Computed values

We ran r²SCAN on lanthanum tantalum oxide (LaTaO<sub>4</sub>) in I-4m2, tetragonal and found that its cell volume per atom is 16.2 A^3/atom. In experiments on LaTaO4 (Cmc21), the volume is 13.61 Å³/atom (diffraction).